Calculated properties

## ordered Mg0.5Zn0.5O in R-3m, -1.6% (0001) biaxial strain
PBE0@PBE results
calculated lowest direct band-gap energy E_dir: 5.377 eV
observed: Mg0.5Zn0.5O (alloy, P63mc): band gap = 4.5 eV (film)

## Hf2CN in C2, +2.25% biaxial strain parallel to (001), zero out-of-plane strain
DFT (LDA) results
mean density of states in a window of roughly ±0.4 eV centred on EF: 0.245 states/eV per atom

## SrAl2HfO6 in Imm2, +2% (100) biaxial strain
PET-OMat-S (machine-learned potential) results
V/N: 10.9 Å^3/atom

## Ta2O5 in C2/m, -1% biaxial strain in the (100) plane
DFT (PBE) results
V/N: 18.3 Å^3/atom
observed: unstrained Ta2O5 (Pmmm): volume = 12.73 Å³/atom (diffraction)

## MoRe2O9 in P4/mmm, -1% biaxial strain in the (100) plane
DFT (PBEsol) results
calculated energy band gap: 0.00 eV

## CsBa2PI2 in P-6m2
DFT (LDA) results
conduction-band effective mass: 0.37 m₀

## Nb3WO8 in Cmmm, at p = 9 GPa
optB88-vdW results
calculated energy band gap: 0.00 eV

## AuCu2AsSe3S in Cm, -3% uniaxial deformation along [001]
DFT (PBE) results
cell length a: 8.273 angstrom
b: 8.061 angstrom
lattice parameter c: 5.406 angstrom
mass density: 6.155 g/cm^3
average nearest-neighbor distance: 2.370 angstrom
minimum first-shell distance around S: 2.296 angstrom

## NbMoN2 in P-3m1
AM05 results
heat of formation: -1.03 eV/atom

## ordered InCl0.5I0.5 in Amm2
DFT (LDA) results
conduction-band effective mass: 0.25 m₀

## CSiO4 in P-6m2
DFT (LDA) results
conduction-band effective mass: 0.70 m₀

## BaHfSe2 in R3m
DFT (PBEsol) results
V/N: 33.8 Å^3/atom

## ordered SnZr0.5Ti0.5O3 in R3m
PBE0 results
calculated lowest direct band-gap energy E_dir: 4.049 eV

## CuCrO2 (cuprous chromite) in C2/m
DFT (PBEsol) results
V/N: 10.5 Å^3/atom
observed: CuCrO2 (R-3m): volume = 10.91 Å³/atom (diffraction)

## TiMo5 in P4/mmm, +1% uniaxial strain along [100]
DFT (PBEsol) results
calculated energy band gap: 0.00 eV

## ordered GaP0.4As0.4Sb0.2 in R3m, -0.8% (10-10) biaxial strain
DFT (PBE) results
lattice strain perpendicular to the (10-10) planes: 0.571 %

## Sn2GePb in Pmm2
DFT (PBEsol) results
mean density of states in a window of roughly ±0.2 eV centred on EF: 0.140 states/eV per atom

## tetragonal PbTiO3 in P4mm, -2.4% biaxial strain in the (001) plane
TPSS results
strain-induced change in total energy: 8.568 meV atom⁻¹
avg. in-plane stress (+ = tension): -3.784 GPa

## fluorite cadmium fluoride in Fm-3m
PBE+D3(BJ) results
wavenumber of the lowest-lying optical phonon at the Brillouin zone centre (negative if imaginary): 208.7 1/cm
average high-frequency dielectric constant: 2.845
orientationally averaged refractive index in the long-wavelength limit: 1.687
ne − no: 0.000
observed: electronic permittivity = 2.4 (fluorite, 80 K), refractive index = 1.56 (C1 (fluorite), at 589 nm)

## PtCu2 in I4/mmm
MACE-MPA-0 (machine-learned potential) results
remark: doubtful: it relaxed to a cell whose proportions differ from the given one's by over 8%
V/N: 13.4 Å^3/atom

## MnGaS2I in P2/m
DFT (PBEsol) results
heat of formation: -0.33 eV/atom

## ordered MoS0.25Se0.25Te1.5 in Pm, +1.5% uniaxial deformation along [010]
rev-vdW-DF2 results
V/N: 24.1 Å^3/atom

## ScGaZnO4 in R3m, -4.5% uniaxial deformation along [11-20]
DFT (PBE) results
reciprocal of the direction-averaged inverse hole effective mass: 1.992 m₀
strain-induced change in total energy: 14.35 meV atom⁻¹
uniaxial normal stress (compression negative): -8.718 GPa

## GaAl2BN4 in P1
HSE06@PBE results
remark: doubtful: the cells may differ in a second way, such as a distortion that only some of them made, so their differences needn't come from the stated change
calculated energy band gap: 3.27 eV